In experiments on La2O3 (C-form, Ia-3), the optical gap is 5.6 eV (film, onset of strong absorption, UV absorption edge). At the DFT (PBEsol) level, hexagonal La₂O₃ (P3̄m1) (-1.2% [0001] uniaxial strain) shows a theoretical min. direct gap of 3.887 eV.
At the PW91 level, Ru₂TiAl (P4/mmm) (remark: doubtful: it includes the strain energy of another functional's geometry) shows a mixing energy relative to RuAl and RuTi in the Pm3̄m structure of -47.35 meV/atom.
At the DFT (PBE) level, YScIn₂N₄ (P4mm) shows a m_e* of 0.30 m_0.
Measurements on unstrained GaN (P63mc) find a volume of 11.52 Å³/atom (diffraction). According to Stillinger-Weber (force field), wurtzite GaN (P63mc) (-0.75% biaxial strain in the (0001) plane) has a mean atomic volume of 11.4 Å³ per atom.